| crystal | symmetry | measured | method | volume [A^3/atom] |
|---|---|---|---|---|
| CrNaS$_{2}$ | #227 | CrNaS2 (R-3m): volume 17.77 Å³/atom (300 K, diffraction) | r²SCAN | 17.5 |
| Rb4Au7Sn2 | R-3m | volume 29.88 Å³/atom (diffraction) | r²SCAN | 30.4 |
| Rb3BiO4 | P-421c | - | GGA-PBE | 24.2 |
| Cl$_{6}$Co$_{2}$Cr | #58 | - | r2SCAN+U+rVV10 | 20.6 |
| CsCl-type MnV | - | volume 12.19 Å³/atom (diffraction) | r²SCAN | 13.2 |
| Ba$_{2}$InS$_{4}$Tl | #40 | - | r2SCAN+rVV10 | 27.1 |
| AsMnTl | #123 | - | r²SCAN | 23.7 |
| Ca$_{2}$Cl$_{6}$Pb | #166 | - | r2SCAN+rVV10 | 28.6 |